DFT results

We ran r2SCAN on Ba3Pd3Zn (#63) and found that its ρλ figure of merit along the worst transport axis is 38.3 ×10⁻¹⁶ Ω m².
In experiments on BaCrO4 (Pnma), the quadrupole coupling is 4.9 MHz (for Cr, for ⁵³Cr, at room temperature, by nuclear magnetic resonance, on a powder). When barite-type barium chromate(VI) is calculated with r2SCAN, the Cr quadrupolar coupling magnitude is 5.59 MHz and the Cr NQR frequency ν_NQR (highest line) is 2.81 MHz.
We ran r2SCAN on AsCuO3 (#148) and found that its real part of the relative permittivity at 633 nm is 5.4 and its imaginary dielectric function ε2(633 nm) is 2.7.
When Cs2HfMnSe4 (#70) is calculated with r2SCAN+rVV10, the energy above the convex hull is 54 meV/atom, the atomisation energy per atom is 4.23 eV/atom, the density is 4.75 g/cc and the energy of formation including the spin-orbit interaction is -1.413 eV/atom.
We ran r2SCAN on Ag5MgSb (#123) and found that its computed bandgap is 0.0 eV.
When AgCl6CoSc (#163) is calculated with r2SCAN+U, the in-plane (ab) electron effective mass is 30 m_0.
We ran r2SCAN+U on BiCr2GeO8 (#65) and found that its spectral reflectance R(λ) at 450 nm is 21 %, its spectral reflectance R(λ) at 550 nm is 19 %, its spectral reflectance R(λ) at 633 nm is 18 % and its spectral reflectance R(λ) at 650 nm is 18 %.
When Ba7Nb4O21Ta2 (#166) is calculated with r2SCAN, the incompressibility K is 135 GPa.
We ran HSE06 on SnIrO4 (Cmmm) and found that its computed bandgap is 1.0 eV.
When FeRu (P4/mmm) is calculated with r2SCAN, the real part of the relative permittivity at 633 nm is -3.9 and the imaginary dielectric function ε2(633 nm) is 36.
We ran r2SCAN+rVV10 on Gd3UO4Br4 (Amm2) and found that its computed bandgap is 0.8 eV.
When As2CaCu2 (#139) is calculated with r2SCAN, the interband imaginary permittivity ε″ at 0.5 eV is 9.7, the interband imaginary permittivity ε″ at 0.75 eV is 14, the interband imaginary permittivity ε″ at 1 eV is 21, the interband imaginary permittivity ε″ at 1.25 eV is 29, the interband imaginary permittivity ε″ at 1.5 eV is 24 and the interband imaginary permittivity ε″ at 2 eV is 8.2.